First-principles data

When mitrofanovite Pt₃Te₄ [No. 166] (+3% biaxial strain in the (0001) plane) is calculated with r²SCAN+rVV10, the computed Eg is 0.00 eV. Experimentally, unstrained Pt3Te4 (trigonal layered mitrofanovite, R-3m) has a band gap of 0 eV (metallic, no gap).

We ran HSE06 on cinnabar HgTe [No. 152] and found that its computed Eg is 1.08 eV. When HgTe (F-43m) is measured, the band gap is 0.0 eV (300 K).

When orthorhombic AlInN₃Sc [No. 44] is calculated with r²SCAN, the computed Eg is 2.42 eV.

When tetragonal KLaO₆Ru₂ [No. 121] is calculated with LDA, the computed Eg is 0.00 eV.

When tetragonal ordered Hf₀.₂₅Zr₀.₇₅O₂ [No. 115] (-1.5% biaxial strain in the (001) plane) is calculated with PBEsol, the computed Eg is 4.16 eV.

When orthorhombic ordered W₀.₇₅Mo₀.₂₅O₃ [No. 25] is calculated with PBE0@PBE, the computed Eg is 2.61 eV.

When orthorhombic NbSbSe₄ [No. 65] is calculated with RPBE, the computed Eg is 0.00 eV.

We ran r²SCAN on hexagonal GaP₃Y₂ [No. 187] (on the lattice of Sc2GaP3) and found that its computed Eg is 0.00 eV.

We ran vdW-DF-cx on a sheet of ordered W₀.₅Mo₀.₅STe and found that its computed Eg is 1.10 eV.

When SnCdSeTe [R3m] (on the lattice of SnGeSeTe) is calculated with vdW-DF-cx, the computed Eg is 0.00 eV.

We ran AM05 on monoclinic O₅SbTa [No. 6] and found that its computed Eg is 1.08 eV.

We ran PBE0@PBE on cubic LiO₂Rh and found that its computed Eg is 3.95 eV.

We ran HSE06@PBE on orthorhombic Ge₃O₈Zr [No. 21] (-3% biaxial strain in the (100) plane, other dimensions held) and found that its computed Eg is 4.82 eV.

When rock-salt AsSc [No. 225] is calculated with r²SCAN, the computed Eg is 0.00 eV. As measured, it has a band gap of 0 eV (metallic, no gap).

When monoclinic O₉Pb₃SnTi₂ [No. 8] (+1.5% biaxial strain in the (001) plane) is calculated with SCAN, the computed Eg is 2.52 eV.

We ran HSE06@PBE on tetragonal O₅SnW [No. 107] (at 6 GPa) and found that its computed Eg is 3.92 eV.

When monoclinic AlO₃Sc [No. 15] is calculated with HSEsol, the computed Eg is 5.78 eV.

When beta-AlCo (+4.5% uniaxial strain along [111], other dimensions held) is calculated with PBEsol, the computed Eg is 0.00 eV. Experiment gives unstrained AlCo (Pm-3m) a band gap of 0 eV (metallic, no gap).

When rhombohedral CrKSe₂ [No. 166] (+1% biaxial strain in the (0001) plane) is calculated with PBE, the computed Eg is 0.92 eV.

When Sn2GeSiO8 [Cmmm] (+4.5% biaxial strain in the (001) plane, other dimensions held) is calculated with HSE06, the computed Eg is 2.02 eV.

When wurtzite CdS [No. 186] is calculated with HSE06@PBE, the computed Eg is 2.11 eV. Measurements on it find a band gap of 2.42 eV.

We ran PBE+D3 on HgAl2S4 [I-4] (at 2 GPa) and found that its computed Eg is 2.31 eV.

We ran PBEsol on trigonal ordered Cd₀.₅Hg₀.₅S₀.₇₅Te₀.₂₅ [No. 156] and found that its computed Eg is 0.00 eV.

When zinc-blende AlP (-0.8% biaxial strain in the (001) plane) is calculated with PBE, the computed Eg is 1.56 eV. Experiment gives unstrained AlP (F-43m) a band gap of 2.45 eV (300 K, indirect absorption edge).

When cubic BaO₃Zr (+2.4% biaxial strain in the (110) plane) is calculated with HSE06@PBE, the computed Eg is 4.70 eV. As measured, unstrained BaO3Zr (Pm-3m) has a band gap of 4.93 eV (powder, diffuse reflectance).

When trigonal Al₂O₆YYb [No. 164] (+3.6% shear strain between [1-100] and [0001]) is calculated with PBE, the computed Eg is 0.00 eV.

We ran HSE03 on monoclinic Al₂GaN₃ [No. 8] (Cm order with 39% unlike pairs) and found that its computed Eg is 4.18 eV. Experiment gives Al2GaN3 (alloy, P63mc) a band gap of 4.87 eV (film, optical transmittance and reflectance).

We ran PBE+D3 on monoclinic Ga₅InS₂Se₄ [No. 8] (+3.6% biaxial strain in the (100) plane) and found that its computed Eg is 0.64 eV.

When trigonal ordered CuS₀.₇₅Se₀.₂₅ [No. 156] is calculated with PBEsol+D3(BJ), the computed Eg is 0.00 eV.

We ran AM05 on tetragonal CNNb₂ [No. 129] (+1.5% uniaxial strain along [001]) and found that its computed Eg is 0.00 eV.

We ran HSE06 on tetragonal O₆PbSiTi₂ [No. 99] and found that its computed Eg is 1.01 eV.

We ran PBEsol0 on trigonal GeMnO₆Sr₂ [No. 164] (remark: not the ground state) and found that its computed Eg is 4.66 eV.